With DFT (PBE), we obtain for a two-dimensional crystal of Pb4SO3 an ionization energy of 4.11 eV.

Calculations on the (001) facet of WRuO4 [P-421m] (5.7 Å thick film) with r2SCAN meta-GGA yield an electron affinity of 4.90 eV.

With revPBE, we obtain for Nb2AsP [Imm2] (remark: doubtful) an average DOS within approximately ±0.2 eV of the Fermi level of 0.174 states/eV per atom and a Fermi-surface average of v_F of 3.149 10⁵ m/s.

With HSE06 hybrid DFT, we obtain for a neutral Zn vacancy in HgZnTe2 [R3m] (biaxial ε_∥ = +2.4% in (0001) ({111} in cubic indices), 28 atoms/cell) a total spin moment per cell of 2 Bohr magnetons and a maximum local spin moment of 0.132 Bohr magnetons.

With WC, we obtain for the (010) facet of IrGe [Pnma] (5.3 Å thick film) a computed bandgap energy of 0.00 eV. When bulk IrGe (Pnma) is measured, the band gap is 0 eV (a metal, no gap).

With r2SCAN meta-GGA, we obtain for Hf2CN [C2/m] (remark: doubtful: it includes the strain energy of another functional's geometry) an E_f of -1.58 eV atom⁻¹.

With r²SCAN+D3(BJ), we obtain for the (001) facet of alpha-cristobalite silicon dioxide (8.7 Å thick film) (remark: doubtful: it includes the strain energy of another functional's geometry) a surface energy γ of 2.27 J m-2. When SiO2 (amorphous, fused silica) is measured, the mean surface energy is 0.3 J/m² (approximate, solid-vapour).

With r2SCAN meta-GGA, we obtain for Li-site Al in LiMg3Ag4 [Im-3m] (1 of 4 replaced) an average DOS within approximately ±0.4 eV of the Fermi level of 0.290 states/eV per atom.

With DFT (PBE), we obtain for the (001) facet of trirutile magnesium tantalate (18.4 Å thick film) an ionization energy of 7.30 eV.

Calculations on the (110) facet of half-Heusler LiInSn (4.7 Å thick film) with DFT (PBEsol) yield an ionization energy of 3.74 eV.

Calculations on a neutral N vacancy (site 5 of 6) in Ga5InN6 [P3m1] (48-atom cell, from the pure elements) with r2SCAN meta-GGA yield an E_f of 3.77 eV.

Calculations on the (001) facet of rock-salt scandium mononitride (6.8 Å thick film) with DFT-LDA yield a workfunction of 3.76 eV.

Calculations on the (11-20) surface of Ag2BrI [R3m] (6.7 Å film) with HSE06@PBE yield an electron affinity of 3.58 eV.

With r2SCAN meta-GGA, we obtain for a neutral Pt vacancy in PtSn4 [C2/c] (supercell of 30 atoms) an average outward breathing displacement of the defect's nearest neighbours of -0.090 Å and a displacement d_max of the most displaced host atom of 0.121 Å.

With rev-vdW-DF2, we obtain for a neutral Se vacancy (next to 3 Ge) in GeSb2Se4 [R3m] (28-atom supercell, referenced to the pure elements) an E_f of 2.00 eV.

With DFT (PBEsol), we obtain for a neutral interstitial H atom in fcc copper (27-atom supercell, referenced to the pure elements) an E_f of 0.33 eV.